(Cl3)(AsF6) (P21/c): theory against experiment

Volume. In the lab it is 17.96 Å³/atom (130 K, diffraction). Calculations give 17.02 Å³/atom with r2SCAN+rVV10.